DFT results

Calculations on a (100)-oriented surface of ordered Sn0.125Ge0.875P2 [#6] (another cut) with DFT (r2SCAN) yield an E_surf of 0.05 J m⁻². Calculations on La2CuSiN4 [I-4] with DFT (r2SCAN) yield a maximum local moment m_max of 0.44 μ_B, a μ_0M of 0.11 T and a ferromagnetic stabilization energy relative to the lowest competing magnetic order of 3 meV per magnetic atom. With r2SCAN+U, we obtain for hexagonal FeInO3 a ρ_calc of 6.14 g cm⁻³ and an energy above the convex hull of competing phases of 12 meV per atom. Calculations on AlTiS3 [Cm] with r2SCAN+rVV10 (remark: the magnetic order is undecided) yield a maximum local moment m_max of 0.76 μ_B, a μ_0M of 0.03 T, an abs((N_↑ − N_↓)/(N_↑ + N_↓)) at E_F of 21 % and a ferromagnetic stabilization energy relative to the lowest competing magnetic order of 0.0 meV per magnetic atom. Calculations on a (013)-oriented surface of MnCo2B [#38] with DFT (r2SCAN) yield an E_surf of 1.95 J m⁻². With DFT (r2SCAN), we obtain for Ta4C3 [#91] a total magnetic moment per atom of 0.00 Bohr magnetons per atom. Calculations on Gd3Y13O23 [#1] with DFT (r2SCAN) yield a ρ_calc of 5.48 g cm⁻³, an energy above the convex hull of competing phases of 19 meV per atom and an atomisation energy per atom of 7.12 eV per atom. Calculations on Fe2W2O9 [#15] with r2SCAN+U yield a total magnetic moment per atom of 0.00 Bohr magnetons per atom. With DFT (r2SCAN), we obtain for MoReAlSi3 [P42/mnm] a compression modulus of 221 GPa. In the lab, SnSe2 (P-3m1) shows a volume of 25.74 Å³/atom (diffraction). With r2SCAN+rVV10, we obtain for 1T-SnSe2 [#164] a mean atomic volume of 26.3 Å³ per atom. Calculations on Ba2MnF7 [#15] with r2SCAN+U yield a mean atomic volume of 16.1 Å³ per atom. Calculations on BaZnPtTe3 [Pnma] with DFT (r2SCAN) yield a mean atomic volume of 31.3 Å³ per atom. Calculations on ordered Zr2Mn3In0.5Ga0.5 [#164] with DFT (r2SCAN) yield a total magnetic moment per atom of 0.00 Bohr magnetons per atom. Calculations on Sr2NbMoO6 [P21/c] with hybrid DFT (HSE06) yield a total magnetic moment per atom of 0.00 Bohr magnetons per atom. With r2SCAN+U, we obtain for NiSc2O4 [#227] a maximum local moment m_max of 1.72 μ_B, a μ_0M of 0.00 T and a ferromagnetic stabilization energy relative to the lowest competing magnetic order of -1 meV per magnetic atom. With DFT (r2SCAN), we obtain for Lu2CoRu3 [#166] a shear modulus G of 48 GPa and a Young's modulus of 131 GPa. Calculations on NbV2As3 [P-6m2] with DFT (r2SCAN) yield a mean atomic volume of 17.0 Å³ per atom. Calculations on the (102) surface of Sc2TiMn3Si3 [Amm2] with DFT (r2SCAN) yield an E_surf of 1.67 J m⁻². With hybrid DFT (HSE06), we obtain for Zn3CrN4 [#121] a theoretical E_g of 1.66 eV. With DFT (r2SCAN), we obtain for IrOF4 [#87] a total magnetic moment per atom of 0.00 Bohr magnetons per atom. Calculations on Ta3CoB4 [#12] with DFT (r2SCAN) yield a mean atomic volume of 10.4 Å³ per atom. With DFT (r2SCAN), we obtain for FeB-type TiSi a total magnetic moment per atom of 0.00 Bohr magnetons per atom. With hybrid DFT (HSE06), we obtain for α-CaAlF5 a theoretical E_g of 9.63 eV. Measurements on Mg3SbN (Pm-3m) find a smallest direct gap of 1.3 eV (film, 295 K, optical absorption onset). Calculations on Mg3SbN [P63/mmc] with DFT (r2SCAN) yield a theoretical E_g of 0.00 eV. Calculations on ThTe2 [P-62m] with DFT-PBEsol yield a ρ_calc of 8.98 g cm⁻³, an energy above the convex hull of competing phases of 14 meV per atom and a density of states at the Fermi level of 0.13 per eV per atom. Calculations on LiIrP2 [#194] with HSEsol yield a formation enthalpy of -0.72 eV per atom. With hybrid DFT (HSE06), we obtain for CaSeO4 [#15] a theoretical E_g of 2.95 eV. With DFT-PBEsol, we obtain for SrMg2Fe2Cu2P4 [#107] a shear modulus G of 56 GPa and a Young's modulus of 142 GPa. With r2SCAN+D4, we obtain for W26S53 [#1] an ionisation energy of a free-standing layer of 5.91 eV, a vacuum-level shift from one side of a freestanding layer to the other of 0.13 eV, a theoretical band gap shift of the free-standing single layer relative to the bulk of 0.52 eV, an isolated-layer net areal moment density m/A of 0 μB per nm² and an E_exfol of 16.8 meV/Å². Calculations on a (101)-oriented surface of Zr4V3CrAs4 [#6] with DFT (r2SCAN) yield an E_surf of 1.83 J m⁻². Measurements on ZnO (P63mc) find a saturation moment per atom of 0.0045 μB (298 K, defect-induced magnetism, 480 nm thick film, maximum versus thickness; bulk is diamagnetic, SQUID magnetometry). Calculations on rock-salt ZnO [#225] with DFT (r2SCAN) yield a total magnetic moment per atom of 0.00 Bohr magnetons per atom. Calculations on Ni2Pd6Te [#71] with DFT (r2SCAN) yield a total magnetic moment per atom of 0.28 Bohr magnetons per atom.